ordered Cs0.5K1.5CuP in Pm
functional: DD-r²SCANH
computed largest energy gap near the Fermi level: 2.044 eV
computed highest occupied to lowest unoccupied eigenvalue gap: 2.044 eV

Al5B20C2N23 in P1, close pair
functional: r2SCAN meta-GGA
computed largest energy gap near the Fermi level: 3.455 eV
computed highest occupied to lowest unoccupied eigenvalue gap: 3.455 eV

titanite-type CaGe2O5 in C2/c, chromium incorporated on the calcium sublattice, 1 in 4
functional: r2SCAN meta-GGA
remark: doubtful
computed largest energy gap near the Fermi level: 1.294 eV

ordered Ga0.25Al0.75P0.25As0.75 in Amm2, neutral aluminum vacancy (next to 3 As and 1 P), 64-atom cell
functional: DFT (PBEsol)
computed largest energy gap near the Fermi level: 0.968 eV
computed highest occupied to lowest unoccupied eigenvalue gap: 0.000 eV

Sn3O4 in P21/c, platinum incorporated on the tin sublattice (6-fold site), 1 in 12
functional: DSH
computed largest energy gap near the Fermi level: 2.412 eV
computed highest occupied to lowest unoccupied eigenvalue gap: 2.412 eV
experiment: Sn3O4 (P21/c): band gap = 2.61 eV (nanostructure, diffuse reflectance)

La2Zr2GeO9 in C2/m
functional: HSE06 hybrid DFT
computed largest energy gap near the Fermi level: 5.553 eV
computed highest occupied to lowest unoccupied eigenvalue gap: 5.553 eV

NaRhSe2 in R-3m
functional: HSE06 hybrid DFT
computed largest energy gap near the Fermi level: 1.642 eV
computed highest occupied to lowest unoccupied eigenvalue gap: 1.642 eV

melilite-type Sr2CuSi2O7, indium incorporated on the copper sublattice, 1 in 4
functional: DFT (PBEsol)
computed largest energy gap near the Fermi level: 1.399 eV
computed highest occupied to lowest unoccupied eigenvalue gap: 0.000 eV

Ag2CuPS4 in I-4, As substituting for P, 1 in 4
functional: B3LYP
computed largest energy gap near the Fermi level: 2.225 eV
computed highest occupied to lowest unoccupied eigenvalue gap: 2.225 eV

alpha-TeO2, iridium incorporated on the tellurium sublattice, 6.25% Ir
functional: HSE06 hybrid DFT
remark: doubtful
computed largest energy gap near the Fermi level: 1.467 eV
experiment: undoped TeO2 (P43212): band gap = 3.69 eV (powder, 295 K, diffuse reflectance)

ordered Cd0.2Zn0.8Te in Cm, neutral zinc vacancy (site 4 of 4), 30-atom cell
functional: HSE06 hybrid DFT
computed largest energy gap near the Fermi level: 1.956 eV
computed highest occupied to lowest unoccupied eigenvalue gap: 0.000 eV
maximum site-projected spin moment: 0.000 μB

Ga2AlP2As in Pmm2, neutral oxygen interstitial defect, 24-atom cell
functional: r2SCAN meta-GGA
computed largest energy gap near the Fermi level: 1.466 eV
computed highest occupied to lowest unoccupied eigenvalue gap: 1.466 eV

LiZrRhSn in F-43m
functional: HSE06 hybrid DFT
computed largest energy gap near the Fermi level: 1.782 eV
computed highest occupied to lowest unoccupied eigenvalue gap: 1.782 eV

GaAlN2 in R3m
functional: HSE06 hybrid DFT
computed largest energy gap near the Fermi level: 3.898 eV
computed highest occupied to lowest unoccupied eigenvalue gap: 3.898 eV

Cs3As2Cl9 in P-3m1
functional: r2SCAN meta-GGA
computed largest energy gap near the Fermi level: 2.775 eV
computed highest occupied to lowest unoccupied eigenvalue gap: 2.775 eV

chalcopyrite ZnGeAs2, tantalum incorporated on the germanium sublattice, 6.25% Ta
functional: RS-DDH
computed largest energy gap near the Fermi level: 0.488 eV
computed highest occupied to lowest unoccupied eigenvalue gap: 0.488 eV
total spin magnetic moment of the cell: 1 μB
maximum site-projected spin moment: 0.447 μB
experiment: undoped ZnGeAs2 (chalcopyrite, I-42d): band gap = 1.15 eV (300 K)

Ge2ZrF8 in C2/m, O substituting for F (site 3 of 3), 1 in 32
functional: LC-ωPBE
remark: doubtful
computed largest energy gap near the Fermi level: 8.127 eV

ordered Sn0.0625Si0.4375Ge0.5 in Pmm2
functional: r2SCAN meta-GGA
computed largest energy gap near the Fermi level: 0.498 eV
computed highest occupied to lowest unoccupied eigenvalue gap: 0.498 eV

ordered MgS0.25Se0.75 in Pmn21
functional: SCAN
computed largest energy gap near the Fermi level: 3.470 eV
computed highest occupied to lowest unoccupied eigenvalue gap: 3.470 eV

ordered In0.25Ga0.25Al0.5P in P-4m2
functional: HISS
computed largest energy gap near the Fermi level: 2.515 eV
computed highest occupied to lowest unoccupied eigenvalue gap: 2.515 eV

Bi2SSeI2, chlorine incorporated on the iodine sublattice (site 2 of 2) in a sheet, 1 in 12
functional: HSE06 hybrid DFT
computed largest energy gap near the Fermi level: 2.223 eV
computed highest occupied to lowest unoccupied eigenvalue gap: 2.223 eV

KTcCl3 in Cc, neutral Cl interstitial, 40-atom cell
functional: r²SCAN+rVV10
computed largest energy gap near the Fermi level: 1.200 eV
computed highest occupied to lowest unoccupied eigenvalue gap: 0.190 eV

BaYAgSSe2 in Cmcm, phosphorus incorporated on the selenium sublattice, 1 in 12
functional: DFT (PBEsol)
computed largest energy gap near the Fermi level: 1.048 eV
computed highest occupied to lowest unoccupied eigenvalue gap: 0.000 eV

In2S3 in R-3c, tellurium incorporated on the sulfur sublattice, 1 in 24
functional: DFT (PBEsol)
computed largest energy gap near the Fermi level: 0.239 eV
computed highest occupied to lowest unoccupied eigenvalue gap: 0.239 eV
experiment: undoped In2S3 (I41/amd): band gap = 2.1 eV